Computed values

Ca6SiBi2 in P21/c / r2SCAN / V/N 35.0 Å3/atom
Ti2ScB2N2 in P-3m1 / r2SCAN / r2SCAN resistivity of a square wire of width 8 nm at 300 K, including any spin-orbit correction 31.1 μΩ cm / Drude relaxation time at 300 K (r2SCAN, with any spin-orbit correction) 14.9 fs / phonon-limited electrical resistivity at 77 K from the Ziman formula 1.06 μΩ cm / unscreened plasma frequency (r2SCAN, spin-orbit corrected where applicable) 3.67 eV / phonon-limited TCR at 300 K (r2SCAN, including any SOC correction) 0.497 % per K / maximum-to-minimum directional resistivity ratio from r2SCAN with any spin-orbit coupling correction 5.93
AlCdSbSe in R3m / r2SCAN+rVV10 / computed bandgap 0.89 eV
Heusler ScPd2Sn in Fm-3m / r2SCAN / formation energy from the elements -0.89 eV/atom
Na3BiSe3 in R3c / r2SCAN+rVV10 / G 15 GPa / modulus of elasticity in tension 38 GPa
Mo2P(010) slab in P2_1/m / r2SCAN / surface formation energy 2.32 J m-2
SnHg2Ag3CsAs4Se12 in C2, temperature: 300 / Boltzmann equation in r2SCAN+rVV10 / r²SCAN+rVV10 κ_l,avg at T = 300 K 0.26 W m-1 K-1 / lowest directional κ_L at 300 K (r2SCAN, phonon BTE) 0.24 W m-1 K-1 / ratio of κ_L in the most conductive direction to that in the least conductive at 300 K (Boltzmann transport, r²SCAN) 1.21 / ⟨Γ/ω⟩ (phonon BTE, r2SCAN, 300 K) 5.60 % / coherence fraction κ_C/(κ_P + κ_C) at 300 K from r2SCAN BTE calculations 50.00 %
ZrTh2S6 in P-62m / r2SCAN+rVV10 / V/N 20.6 Å3/atom
Be4PdB in R3m / r2SCAN / magnetic moment 0.00 μB/atom
SnMgN2 in Cmmm / HSE06 / computed bandgap 1.99 eV; vs expt.: SnMgN2 (alloy, Fm-3m): band gap 2.3 eV
IrPTe in Pca21, temperature: 300 / PBEsol / κ_L in the highest-conductivity direction (BTE, PBEsol, 300 K) 36.92 W m-1 K-1 / κ_l,avg (300 K, isotopically pure, BTE, PBEsol) 37.87 W m-1 K-1 / four-phonon scattering fraction for heat-carrying phonons at 300 K (BTE, PBEsol) 5.1 % / phonon mean free path at 50% cumulative lattice thermal conductivity at 300 K (BTE, PBEsol) 137.3 nm / κ_lat (a axis, 300 K, PBEsol BTE) 34.72 W m-1 K-1 / κ_ph,b (300 K, PBEsol BTE) 30.78 W m-1 K-1
SnGeSi2 in Pna2_1 / r2SCAN / V/N 23.9 Å3/atom
W2NdPrN6 in R3 / r2SCANh / formation energy from the elements -1.13 eV/atom
MgAl2As2Se in Pmn21 / r2SCAN+rVV10 / formation energy from the elements -0.87 eV/atom
Zn4Ca2NaN4F in P2_1/m / r2SCAN with the gap of HSE06, with independent particles / 193 nm k value of the film 1.35 / refractive index n of the film at 193 nm 2.22
BeCaO2 in P3_121, temperature: 300, grain: 20 / r2SCAN / lattice thermal conductivity along the c axis at 300 K (BTE, r2SCAN) 10.57 W m-1 K-1
V3Ca5O13 in P6_3/m / r2SCAN / magnetic moment 0.00 μB/atom
GaCu2Sr(11-26) slab in R-3m / PBEsol / surface formation energy 1.01 J m-2
CuHg3O4 in P-4, double counting: following, kelvin: 600 / r2SCAN+DMFT at 600 K, paramagnetic / DMFT long-time local moment along one axis in the paramagnetic state, maximum over sites 0.83 Bohr magnetons / largest unscreened (instantaneous) local moment along one axis within DMFT 0.93 Bohr magnetons
bixbyite Sc2O3, temperature: 900, bands: hse06, carriers: electrons, doping: 19 / r2SCAN's bands fitted to HSE06's (with spin-orbit coupling) / SOC-included HSE06 gap of the input bands 5.70 eV
Nb3Sb2Te5 in I-43m / r2SCAN+rVV10 / formation energy from the elements -0.50 eV/atom
GeTe4(112) slab in I-42d / r2SCAN+rVV10 (remark: perhaps lowered by a distortion) / surface formation energy 0.35 J m-2
AlOs4Zr3 in R-3m, spin-orbit: if heavy / Ziman's formula (on r2SCAN's electron-phonon coupling, with PBEsol's spin-orbit correction) / phonon-limited TCR at 300 K (r2SCAN, including any SOC correction) 0.367 % per K
CrTl2LiF6 in P-3m1 / HSE06 / computed bandgap 4.92 eV
WNaN2 in R-3m / r2SCAN / width of the spectral range with hyperbolic behavior 1.07 eV / metric chroma (C*) 3 / CIE L* 60 / a* (redness/greenness) -2 / b* -2 / minimum plasma energy over polarizations 1.14 eV
TiZr2S3Br3 in Pmmn / r2SCAN+rVV10 / V/N 23.5 Å3/atom
Li5Te4I in I4/mmm / r2SCAN+rVV10 / formation energy from the elements -0.71 eV/atom
Li2Pd2H3 in Cmmm, (021) surface / r2SCAN / surface formation energy 0.80 J m-2
ZrSc2C4 in P4/mmm, spin-orbit: if heavy / isotropic Eliashberg theory in r2SCAN / superconducting critical temperature T_c (isotropic Migdal–Eliashberg, r2SCAN, with any spin–orbit coupling correction) 0.8 K
Zn9Mg3Cs8Te16 in P2 / r2SCAN / V/N 35.9 Å3/atom
ScBiO4 in Cmmm, bands: hse06, direction: fastest, kelvin: 300, field: 300, length: 50 / ensemble Monte Carlo (on r2SCAN's valleys corrected by HSE06) / electron peak velocity v_peak 2.39 10⁷ cm/s / electric field to reach 90% of the maximum electron drift velocity 200 kV/cm / electron drift velocity reduction from E_peak to 2E_peak 12 % / electron drift velocity under an applied field of 300 kV/cm 2.39 10⁷ cm/s / average carrier energy for electrons under a 300 kV/cm applied field 0.282 eV / electron ⟨v⟩ over the first 50 nm travelled at F = 300 kV/cm 2.44 10⁷ cm/s
c-BN, temperature: 620, grain: 20 / r2SCAN / lattice thermal conductivity along the c axis at 620 K (BTE, r2SCAN) 417.34 W m-1 K-1